Simulation summary

With r2SCAN+U, we obtain for TbFeO3 [Pnma] an atomic volume of 11.3 Å³ per atom. Experimentally, it has a volume of 11.39 Å³/atom (diffraction).
With r2SCAN+DMFT at 600 K with a fixed double counting, paramagnetic, we obtain for LiVTe₂ [C2/m] (double counting: fixed, bands: r2scan, kelvin: 600) a DMFT spectral gap in the paramagnetic state of 0.0 eV, a DMFT local moment m_loc on long timescales of 2.26 μ_B and a DMFT instantaneous local magnetic moment of 2.616 μ_B.
Calculations on ScMg₂Sn [P4/mmm] with r²SCAN yield a mass density of 4.08 g/cm³, an energy relative to competing phases of -7 meV atom⁻¹, a cohesive energy (E_coh) of 3.07 eV atom⁻¹ and a N(EF) of 0.35 per eV per atom.
Calculations on La₃SiSb [Cmmm] with r2SCAN+rVV10 yield a mass density of 6.12 g/cm³, an energy relative to competing phases of 36 meV atom⁻¹, a cohesive energy (E_coh) of 5.04 eV atom⁻¹ and a N(EF) of 0.45 per eV per atom.